Calculated properties

K2Na2ZrS3Se (space group Cm)
functional: SCAN
calculated electronic band gap: 3.41 eV

NbMo2Cu (space group P4/mmm)
functional: MACE-MPA-0 (machine-learned potential)
elastic constant C11: 235.2 GPa
elastic constant C12: 247.3 GPa
elastic constant C13: 195.3 GPa
elastic constant C33: 212.2 GPa
elastic constant C44: 55.40 GPa

pyrite-type SiN2, +1.5% uniaxial strain along [110]
functional: hybrid DFT (HSE06)
calculated minimum vertical band gap: 7.133 eV

Hf2Zr3Cu (space group P4/mmm)
functional: DFT (r2SCAN)
electronic density of states near the Fermi level (within about 0.2 eV): 1.045 states/eV per atom
intraband plasma frequency ωp (isotropic average): 3.996 eV
unscreened plasma energy in the basal plane: 4.309 eV
Drude plasma energy ħω_p along the c axis: 3.280 eV
(ρλ)_avg over directions: 11.92 10⁻¹⁶ Ω m²
in-plane ρλ product: 9.963 10⁻¹⁶ Ω m²

K2MgBrClI2 (space group Immm)
functional: DFT (PBEsol)
average volume per atom: 33.0 A^3/atom

zeta′-Au5Sn, +0.75% uniaxial strain along [0001]
functional: DFT (r2SCAN)
average volume per atom: 18.4 A^3/atom
experiment: unstrained Au5Sn (R32): volume = 17.88 Å³/atom (diffraction)

BaAlGaSe4 (space group Ama2), -1.5% uniaxial strain along [001]
functional: hybrid DFT (HSE06)
calculated minimum vertical band gap: 3.520 eV

CaInAlCl5F (space group P1)
functional: DFT (r2SCAN)
density: 2.673 g cm⁻³
mean nearest-neighbour (NN) spacing: 2.286 Å
unit cell dimension a: 6.349 Å
lattice parameter b: 6.351 Å
cell parameter along the c axis: 6.532 Å
mean nearest-neighbor distance dNN(F): 1.767 Å

Ti2Zn (space group P-62m)
functional: hybrid DFT (HSE06)
remark: doubtful: it relaxed to a cell whose proportions differ from the given one's by over 8%
average volume per atom: 16.5 A^3/atom

TiAgAu (space group I4mm)
functional: DFT (PBEsol)
enthalpy of formation: -0.26 eV/atom

NaYF4 (space group P4/mmm)
functional: DFT-LDA
average volume per atom: 12.2 A^3/atom

CdBe4SSe4 (space group I-4m2)
functional: hybrid DFT (HSE06)
remark: without LO-TO splitting
top zone-centre optical mode: 597 cm^-1

WTaNbAl9 (space group Fmm2)
functional: MACE-MPA-0 (machine-learned potential)
enthalpy of formation: -0.32 eV/atom

CoAgSn2 (space group P-3m1)
functional: DFT (PBEsol)
lowest optical-branch frequency at the BZ center (negative for an imaginary mode): 112.1 cm^-1
phonon-limited basal-plane resistivity at 300 K: 10.06 uOhm cm
c-axis electron-phonon resistivity at 300 K: 46.91 uOhm cm
electron-phonon interaction constant lambda: 0.372
electronic MFP λe (T = 300 K): 7.784 nm

SiO2 (space group C2/m)
functional: RPA@r2SCAN
enthalpy of formation: -2.89 eV/atom
experiment: SiO2 (α quartz, P3121): formation enthalpy = -911 kJ/mol (298.15 K)

In3Ga2Al2P7 (space group R3m)
functional: DFT (r2SCAN)
calculated electronic band gap: 1.34 eV

Cu4MnSe4 (space group I-42m)
functional: hybrid DFT (HSE06)
enthalpy of formation: -0.35 eV/atom

Cs2SnCl4I2 (space group I4/mmm)
functional: DFT (PBEsol)
enthalpy of formation: -1.44 eV/atom

Ba2AuO2Cl (space group R-3m), +2% biaxial strain in the (11-20) plane
functional: DFT-LDA
calculated electronic band gap: 2.24 eV

ordered Sc2Te1.75S1.25 (space group C2)
functional: hybrid DFT (HSE06)
calculated minimum vertical band gap: 1.011 eV

CaMg5Se6 (space group C2/m), +0.5% biaxial strain in the (100) plane
functional: hybrid DFT (HSE06)
calculated electronic band gap: 2.98 eV

BaPbTe2 (space group R-3m)
functional: DFT (PBEsol)
elastic constant C13: 31.06 GPa
elastic constant C33: 54.51 GPa
elastic constant C44: 33.25 GPa
ν_VRH: 0.278
longitudinal sound speed in the polycrystalline material: 3.104 km s⁻¹
transverse acoustic velocity vT in polycrystalline form: 1.722 km s⁻¹

MgPt6Sn (space group P4/mmm)
functional: DFT (r2SCAN)
density: 17.35 g cm⁻³
mean nearest-neighbour (NN) spacing: 2.785 Å
unit cell dimension a: 3.973 Å
cell parameter along the c axis: 7.963 Å
mean Sn-site bond distance (CN = 12): 2.836 Å

ordered Sb2S0.5Se0.5Te2 (space group Pm)
functional: r2SCAN+D3(BJ)
electron effective mass: 0.14 mₑ

AuIn4AlTe8 (space group P-42m)
functional: DFT (r2SCAN)
calculated minimum vertical band gap: 0.682 eV

Rb2Ca2PAs (space group P4mm)
functional: vdW-DF3-opt1
enthalpy of formation: -0.90 eV/atom

cubic antiperovskite Sr3GeO
functional: DFT (r2SCAN)
remark: doubtful
lowest optical-branch frequency at the BZ center (negative for an imaginary mode): 21.29 cm^-1

NiAs-type TiAs (space group P6_3/mmc), at 8 GPa
functional: DFT (PBEsol)
resistivity ρ at 300 K: 35.7 uOhm cm

Sn7Se2Te5 (space group C2/m), +3% shear strain between [100] and [010]
functional: PET-OMAD-S (machine-learned potential)
remark: without LO-TO splitting
top zone-centre optical mode: 129 cm^-1

Y4Te3Se3S (space group C2)
functional: TM
remark: doubtful: the cell and its end members may not have kept one structure
enthalpy of mixing ΔH_mix from the C2/m end members Y4Te3S4 and Y4Te3Se4: 6.721 meV/atom

Ti4GaSn (space group P-6m2)
functional: mBEEF
average volume per atom: 16.8 A^3/atom

ordered Rh2NiAl0.5In2.5 (space group I4/mmm)
functional: DFT (PBEsol)
remark: without LO-TO splitting
top zone-centre optical mode: 260 cm^-1